* tetragonal MoCs<sub>3</sub>F<sub>7</sub> (P4/mbm): r²SCAN+U volume 21 Å^3/atom
* triclinic C<sub>28</sub>H<sub>26</sub>CuN<sub>4</sub>O<sub>10</sub> (P-1): r²SCAN+rVV10 volume 10 Å^3/atom
* orthorhombic NiLiGeO<sub>4</sub> (Imma): r²SCAN+U volume 10 Å^3/atom
* Sr3CdBr6Cl2 (C2/m): r²SCAN+rVV10 volume 34 Å^3/atom
* monoclinic Bi<sub>2</sub>PtPdBa (P2<sub>1</sub>/m): r²SCAN+rVV10 volume 26 Å^3/atom
* orthorhombic NpPbCsCl<sub>6</sub> (Imma): r²SCAN+U volume 42 Å^3/atom
* triclinic Co<sub>4</sub>B<sub>2</sub>S<sub>6</sub>O<sub>25</sub> (P-1): r²SCAN+U volume 11 Å^3/atom
* CuNiPuO6 (P42nm): r²SCAN+U volume 11 Å^3/atom
* TaRhPdPt (I-4m2): r2SCAN volume 15 Å^3/atom
* Na4ScPa3Te8 (R-3m): r²SCAN+rVV10 volume 31 Å^3/atom
* La4RuIn (F-43m): r2SCAN volume 30 Å^3/atom
* hexagonal AuCeGe (P6<sub>3</sub>/mmc): r2SCAN volume 23 Å^3/atom; vs observed: AuCeGe (P63mc): volume 22.79 Å³/atom (diffraction)
* monoclinic KIBr (C2/m): r²SCAN+rVV10 volume 40 Å^3/atom
* trigonal Mn<sub>4</sub>B<sub>2</sub>S<sub>6</sub>O<sub>25</sub> (P-3): r²SCAN+U volume 12 Å^3/atom
* monoclinic Au<sub>2</sub>PtSr<sub>2</sub> (C2/m): r2SCAN volume 27 Å^3/atom
* PrOsH5 (Cmcm): r2SCAN volume 10 Å^3/atom